Formula	Symmetry	System	experimental value	Functional	Remark	Mean atomic volume [Å³ per atom]
K2BaIrO4	I-4m2	+1% biaxial strain in the (001) plane	-	r2SCAN	-	17.8
Mg2O4SnZn	P2/m	at 16 gigapascals	-	TM	-	10.3
Ga2IrTi6	P-62m	-	-	r2SCAN	-	16.4
ordered Ti0.5Hf0.5N	R-3m	at 4 gigapascals	-	PBEsol	-	10.3
FeLuSi	I4/mmm	-	-	HSE06	doubtful: it relaxed to a cell whose proportions differ from the given one's by over 8%	17.9
F4Gd3O2	I4/mmm	-	-	PBEsol	-	13.1
Ga2LaSi2	P-3m1	-	-	PBEsol	doubtful: two programs disagree under PBEsol	21.5
In2O3	Cmcm	-	In2O3 (R-3c): volume = 12.61 Å³/atom (diffraction)	MACE-MPA-0 (machine-learned potential)	-	12.3
CdFO2Sb	P21/m	-	-	HSE06+D3	-	15.7
Ge4Hf3Ni4	Immm	-	-	PBEsol	-	14.5
Rb2PbSb2	Ibam	-	-	SevenNet-0+D3(BJ) (machine-learned potential)	-	43.4
Cu3AsSeS3	Cm	-	-	r2SCAN	-	18.9
Co3NiPt	R3m	uniaxially strained by -0.75% along [010]	-	HSE06	-	12.8
PbCd3SSe3	P3m1	-	-	HSE06	-	30.4
NiV2	I4/mcm	-	-	r2SCAN	-	12.6
S2Se3Te3Ti4	Pm	-	-	r2SCAN+rVV10	-	23.7